DFT results

At the rVV10 level, tin sesquisulfide in P-3m1, trigonal (in the Sn2Se3 lattice) (remark: without LO-TO splitting) shows a top zone-centre optical mode of 235 cm-1.
At the HSE06 level, CaNiSn in P4/nmm (on the lattice of CaNiGe) (remark: without LO-TO splitting) shows a top zone-centre optical mode of 245 cm-1.
According to rigid-ion Morse (force field), Zr3GeO8 in P-43m, cubic (remark: without LO-TO splitting) has a top zone-centre optical mode of 901 cm-1.
At the rVV10 level, PtSn2S4Se2 in C2/m, monoclinic (under biaxial strain of -1% in the (100) plane) (remark: without LO-TO splitting) shows a top zone-centre optical mode of 298 cm-1.
At the PET-OMat-S (machine-learned potential) level, SnAg2S2Se in Cmc21, orthorhombic (remark: without LO-TO splitting) shows a top zone-centre optical mode of 331 cm-1.
According to PBEsol, CaZrIr2 in P4/mmm (-3% biaxial strain in the (001) plane) (remark: without LO-TO splitting) has a top zone-centre optical mode of 254 cm-1.
According to r2SCAN, Cr2Co intermetallic in Fd-3m, cubic (under biaxial strain of -1.5% in the (111) plane) (remark: without LO-TO splitting) has a top zone-centre optical mode of 333 cm-1.
At the PBEsol level, MgCuNiAl intermetallic in F-43m, cubic (remark: without LO-TO splitting) shows a top zone-centre optical mode of 327 cm-1.
At the PBEsol level, ordered Sc2Hf0.5Ti0.5In3 in I4/mmm, tetragonal (ε_biax = +2.25% in the (001) plane, all other strains zero) (remark: without LO-TO splitting) shows a top zone-centre optical mode of 232 cm-1.
According to LDA, Zr2Cd intermetallic in I4/mmm, tetragonal (remark: without LO-TO splitting) has a top zone-centre optical mode of 187 cm-1.
According to PET-OMAD-S+D3(BJ) (machine-learned potential), the potassium rubidium indium chloride KRb2InCl6 in R-3, rhombohedral (remark: without LO-TO splitting) has a top zone-centre optical mode of 284 cm-1.
At the HSE06 level, Co4PtAl5 intermetallic in P4/mmm, tetragonal (+1.12% shear deformation between [110] and [001]) (remark: without LO-TO splitting) shows a top zone-centre optical mode of 443 cm-1.
At the PBEsol level, Al2CuSe3I in Cm, monoclinic (at p = 4 GPa) (remark: without LO-TO splitting) shows a top zone-centre optical mode of 404 cm-1.
At the PBEsol level, monoclinic yttrium oxide (+2.25% axial strain in the [100] direction) (remark: without LO-TO splitting) shows a top zone-centre optical mode of 597 cm-1. Experiment gives unstrained Y2O3 (Ia-3) a highest zone-centre phonon of 592 cm⁻¹ (powder, Raman).
According to PET-MAD-S 1.6 (machine-learned potential), Ru2CuAl intermetallic in P4mm, tetragonal (remark: without LO-TO splitting) has a top zone-centre optical mode of 314 cm-1.
According to PBEsol, WRu2Ga intermetallic in Fm-3m, cubic (remark: without LO-TO splitting) has a top zone-centre optical mode of 205 cm-1.
According to PET-OMat-S (machine-learned potential), WNi3Zn2 intermetallic in P4/mmm, tetragonal (remark: without LO-TO splitting) has a top zone-centre optical mode of 247 cm-1.
According to r2SCAN+rVV10, ZnPbSSe in P63mc, hexagonal (at p = 1 GPa) (remark: without LO-TO splitting) has a top zone-centre optical mode of 267 cm-1.
At the r2SCAN level, ScPt2Pb intermetallic in Fm-3m, cubic (remark: without LO-TO splitting) shows a top zone-centre optical mode of 172 cm-1.
At the PBEsol level, Na2ZnCl4 in Cmmm (remark: without LO-TO splitting) shows a top zone-centre optical mode of 232 cm-1.
At the r2SCAN level, BiLi2SbS4 in P2/m, monoclinic (remark: without LO-TO splitting) shows a top zone-centre optical mode of 277 cm-1.
At the r2SCAN level, TaRb2Cl3F in Immm, orthorhombic (remark: without LO-TO splitting) shows a top zone-centre optical mode of 392 cm-1.
According to MACE-MPA-0 (machine-learned potential), Al3In4As2Sb5 in R3m, rhombohedral (+1% axial strain in the [0001] direction) (remark: without LO-TO splitting) has a top zone-centre optical mode of 305 cm-1.
At the PET-MAD-S 1.6 (machine-learned potential) level, the strontium palladium fluoride SrPdF6 in Fm-3m, cubic (ε_biax = +3% in the (001) plane, all other strains zero) (remark: without LO-TO splitting) shows a top zone-centre optical mode of 585 cm-1.